First-principles data

According to DFT (PBE), ordered Sn0.5Ge0.5O2 (space group Cmmm) ((010) plane strained biaxially by +1.5%) has a lattice constant a of 6.625 Å, a lattice constant b of 6.623 Å, a lattice constant c of 3.133 Å, a density of 6.170 g/cm³, a mean distance to the nearest neighbour of 1.977 Å and a shortest distance from O to its first shell of neighbours of 1.942 Å. According to DFT (PBEsol), ordered PbSe0.4Te0.6 (space group C2/m) ((001) plane strained biaxially by -0.5%) has a lattice constant a of 14.02 Å, a lattice constant b of 6.296 Å, a lattice constant c of 9.975 Å, a density of 8.386 g/cm³, a mean distance to the nearest neighbour of 3.079 Å and a shortest distance from Te to its first shell of neighbours of 3.148 Å. According to PBE+U, Mg3NiP2O9 (space group C2/m) has a lattice constant a of 10.06 Å, a lattice constant b of 8.133 Å, a lattice constant c of 9.720 Å and a β of the conventional cell of 121.0 °. According to PBE+D3(BJ), CdI2-type MgI2 ((0001) plane strained biaxially by +2%) has a lattice constant a of 4.204 Å, a lattice constant c of 6.748 Å, a density of 4.472 g/cm³, a mean distance to the nearest neighbour of 2.933 Å, a shortest distance from I to its first shell of neighbours of 2.933 Å and a longest distance from I to its first shell of neighbours of 2.933 Å. As measured, unstrained MgI2 (CdI2 type, P-3m1) has a = 4.157 Å. As measured, unstrained MgI2 (hexagonal, P-3m1) has a density of 4.43 g/cm³. At the r2SCAN meta-GGA level, TaWAs2 (space group Pmm2) shows a lattice constant a of 3.376 Å, a lattice constant b of 3.388 Å, a lattice constant c of 5.851 Å, a density of 12.77 g/cm³, a mean distance to the nearest neighbour of 2.577 Å and a shortest distance from W to its first shell of neighbours of 2.569 Å. At the DFT (PBEsol) level, Pt2GeSi (space group Pmn21) (+1% biaxial strain in the (010) plane) shows a lattice constant a of 3.663 Å, a lattice constant b of 5.646 Å, a lattice constant c of 6.059 Å, a density of 13.01 g/cm³, a mean distance to the nearest neighbour of 2.455 Å and a shortest distance from Pt to its first shell of neighbours of 2.419 Å. At the DFT-LDA level, Hg7SeSTe5 (space group Cm) ((001) plane strained biaxially by -0.75%) shows a lattice constant a of 19.19 Å, a lattice constant b of 4.442 Å, a lattice constant c of 10.98 Å, a density of 8.202 g/cm³, a mean distance to the nearest neighbour of 2.677 Å and a shortest distance from Te to its first shell of neighbours of 2.754 Å. According to r2SCAN meta-GGA, LaYAl2O6 (space group R32) (uniaxial strain ∥ [11-20]: +2.4%) has a lattice constant a of 5.323 Å, a lattice constant c of 12.88 Å, a density of 5.864 g/cm³, a mean distance to the nearest neighbour of 1.989 Å and a mean transverse strain of -0.471 %. At the DFT (PBEsol) level, K4CdP2 (space group R-3m) shows a lattice constant a of 5.631 Å, a lattice constant c of 26.88 Å, a density of 2.232 g/cm³ and a mean distance to the nearest neighbour of 2.894 Å. In the lab, it shows a = 5.681 Å (single crystal, single-crystal X-ray diffraction). According to DFT (PBEsol), ordered Ga0.5Al0.5BN2 (space group Amm2) (uniaxial strain ∥ [100]: +1%) has a lattice constant a of 2.833 Å, a lattice constant b of 5.605 Å, a lattice constant c of 8.324 Å, a density of 4.381 g/cm³, a mean distance to the nearest neighbour of 1.695 Å and a shortest distance from Ga to its first shell of neighbours of 1.885 Å. According to DFT (PBE), ordered Sn0.5Ge0.5 (space group F-43m) has a lattice constant a of 6.214 Å, a density of 5.296 g/cm³ and a mean distance to the nearest neighbour of 2.691 Å. According to DFT (PBEsol), ordered BaZr0.5Ti0.5O3 (space group P4/mmm) (at p = 8 GPa) has a lattice constant a of 5.670 Å, a lattice constant c of 4.043 Å, a density of 6.512 g/cm³, a mean distance to the nearest neighbour of 2.143 Å, a shortest distance from Ba to its first shell of neighbours of 2.835 Å and a longest distance from Ba to its first shell of neighbours of 2.848 Å.